| Compound | Space group | Case | Theory | Result | observed |
|---|---|---|---|---|---|
| CaMo2O4 | Fd-3m | - | r2SCAN+U | calculated energy band gap 3.03 eV | - |
| BiGeTe3 | R-3 | - | r2SCAN+rVV10 | ρ 6.51 g/cm3; energy above the lowest-energy combination of other phases -30 meV per atom; cohesion energy 3.02 eV/atom | - |
| AgP3S6 | P2/c | - | r2SCAN meta-GGA | mean atomic volume 23.3 Å³ per atom | - |
| Sr3AlN3 | P63/m | - | r2SCAN meta-GGA | mean atomic volume 19.2 Å³ per atom | - |
| In2Zr3Te6 | C2/m | - | r2SCAN meta-GGA | B0 30 GPa | - |
| Cr2UO6 | P-31m | temperature: 300, grain: 20 | Boltzmann equation in r2SCAN | mean ratio of phonon line width to phonon frequency at 300 K (DFT-BTE, r2SCAN) 0.70 %; fractional contribution of intermode tunnelling to κph at T = 300 K from the phonon Boltzmann equation in r2SCAN 0.97 % | - |
| CaAgBi | P63mc | - | r2SCAN+rVV10 | B0 53 GPa | - |
| Sc5GeSe5(010) | C2/m | - | r2SCAN meta-GGA | work function φ 3.82 eV | - |
| BiNbO4 | Pnna | - | HSE06 hybrid DFT | calculated energy band gap 4.43 eV | optical gap = 3.08 eV (at an unstated temperature, by diffuse reflectance, on a polycrystal) |
| Bi2S6O21 | P-1 | - | r2SCANh | net magnetization 0.00 Bohr magnetons per atom | - |
| InSb-I | - | - | HSE06+D3 | mean atomic volume 33.4 Å³ per atom | volume = 33.98 Å³/atom (diffraction) |
| Ba5GeBr4 | I4/m | - | r2SCAN meta-GGA | ρ 4.76 g/cm3; energy above the lowest-energy combination of other phases 11 meV per atom; cohesion energy 3.67 eV/atom; N(EF) 0.43 per eV per atom | - |